Calculated properties

According to BEEF-vdW, T′-lanthanum copper oxide has a V/N of 15 Å³/atom. In experiments on La2CuO4 (Cmce), the volume is 13.58 Å³/atom (diffraction).
According to DFT (LDA), AuBi (Cmcm) has a V/N of 25 Å³/atom.
According to DFT (r2SCAN), Zr2Pt2GeSi (R3m, #160) has a V/N of 19 Å³/atom.
According to PBEsol+D3(BJ), Cu2In intermetallic (Cmcm, #63) has a V/N of 14 Å³/atom.